{"formula": "CaMo₂O₄", "sg": "I-4m2", "xc": "HSE", "theoretical E_g (direct) [eV]": 2.27, "density ρ [g/cm^3]": 5.83, "energy relative to competing phases [meV atom⁻¹]": 131}
{"formula": "Mg3(BO3)(OH)2F", "sg": "Pm", "xc": "HSE", "theoretical E_g (direct) [eV]": 5.90}
{"formula": "Mg₇Al₂₂O₄₀", "sg": "Cm", "xc": "HSE", "theoretical E_g (direct) [eV]": 4.71}
{"formula": "Y4NiMn3O12", "sg": "P-1", "xc": "HSE", "theoretical E_g (direct) [eV]": 1.64}
{"formula": "V₂O₃(SO₄)₂", "sg": "C2/c", "xc": "HSE", "theoretical E_g (direct) [eV]": 3.64}
{"formula": "BeGaPSe", "sg": "R3m", "xc": "HSE", "theoretical E_g (direct) [eV]": 3.40, "theoretical band gap in the presence of spin-orbit coupling [eV]": 2.29}
{"formula": "hexagonal Li2O2", "sg": "P63/mmc", "xc": "HSE", "theoretical E_g (direct) [eV]": 4.44, "expt.": "optical gap 3.0 eV (powder, 295 K, UV/Vis diffuse reflectance)"}
{"formula": "Li3SbO4", "sg": "P2/c", "xc": "HSE", "theoretical E_g (direct) [eV]": 5.25}
{"formula": "LaSb₃Te₆", "sg": "P2₁/m", "xc": "HSE", "theoretical E_g (direct) [eV]": 0.89}
{"formula": "barium zinc fluoride (BaZnF₄)", "sg": "Cmc2₁", "xc": "HSE", "theoretical E_g (direct) [eV]": 7.14}
{"formula": "defect chalcopyrite mercury gallium telluride", "xc": "HSE", "theoretical E_g (direct) [eV]": 1.47}
{"formula": "Mg(BF₄)F", "sg": "C2/c", "xc": "HSE", "theoretical E_g (direct) [eV]": 10.05}
{"formula": "Sm₂PdO₄", "sg": "P2₁/c", "xc": "r2SCANh", "remark": "4f levels left out", "theoretical E_g (direct) [eV]": 1.41}
{"formula": "Mg₂BN₂Br", "sg": "C2/c", "xc": "HSE", "theoretical E_g (direct) [eV]": 5.09}
{"formula": "BaSF", "sg": "C2/m", "xc": "HSE", "theoretical E_g (direct) [eV]": 3.68, "expt.": "band gap 2.7 eV (optical reflectance)"}
{"formula": "elpasolite Rb₂KInF₆", "xc": "HSE", "theoretical E_g (direct) [eV]": 7.78}
{"formula": "PbMg2F6", "sg": "P-31m", "xc": "HSE", "theoretical E_g (direct) [eV]": 6.80, "theoretical band gap in the presence of spin-orbit coupling [eV]": 6.13}
{"formula": "K₂HfTeO₆", "sg": "R3", "case": "NM calculation", "xc": "r²SCAN", "theoretical E_g (direct) [eV]": 3.36}
{"formula": "KAs₄O₆(N₃)", "sg": "P6/mmm", "xc": "HSE", "theoretical E_g (direct) [eV]": 4.45}
{"formula": "V2OF8", "sg": "P2/c", "xc": "HSE", "theoretical E_g (direct) [eV]": 4.00, "density ρ [g/cm^3]": 2.29}
{"formula": "magnesium telluride (MgTe)", "sg": "F-43m", "xc": "HSE", "theoretical E_g (direct) [eV]": 3.27, "expt.": "band gap 3.6 eV"}
{"formula": "tristrontium diarsenate (Sr₃(AsO₄)₂)", "sg": "R-3m", "xc": "HSE", "theoretical E_g (direct) [eV]": 6.27}
{"formula": "LiPbCl3", "sg": "R3c", "xc": "HSE", "theoretical E_g (direct) [eV]": 5.20, "theoretical band gap in the presence of spin-orbit coupling [eV]": 4.27}
{"formula": "SrLa2Ta2N6", "sg": "I4/mmm", "xc": "r²SCAN", "theoretical E_g (direct) [eV]": 0.43, "theoretical band gap in the presence of spin-orbit coupling [eV]": 0.35}
{"formula": "potassium aluminum hexahydride (K₃AlH₆)", "sg": "P2₁/c", "xc": "HSE", "theoretical E_g (direct) [eV]": 4.09}
{"formula": "RbLiCdTe₂", "sg": "I-4m2", "xc": "HSE", "theoretical E_g (direct) [eV]": 2.28, "theoretical band gap in the presence of spin-orbit coupling [eV]": 2.05}
{"formula": "LaCuNb₂O₇", "sg": "P4/mmm", "xc": "HSE", "theoretical E_g (direct) [eV]": 2.37}
{"formula": "Al₂VS₄", "sg": "P-3m1", "xc": "HSE", "theoretical E_g (direct) [eV]": 1.97}
{"formula": "AlNb₃O₉", "sg": "C2/c", "xc": "HSE", "theoretical E_g (direct) [eV]": 4.98, "theoretical band gap in the presence of spin-orbit coupling [eV]": 4.96}
{"formula": "LiCaAlN2", "sg": "P21/c", "xc": "HSE", "theoretical E_g (direct) [eV]": 4.04}
{"formula": "alpha-TeO2", "sg": "P41212", "xc": "HSE", "theoretical E_g (direct) [eV]": 4.22, "expt.": "smallest direct gap 3.79 eV (alpha-TeO2 (paratellurite), powder, diffuse reflectance spectroscopy)"}
{"formula": "SiNCl", "sg": "Pca2₁", "xc": "HSE", "theoretical E_g (direct) [eV]": 7.00}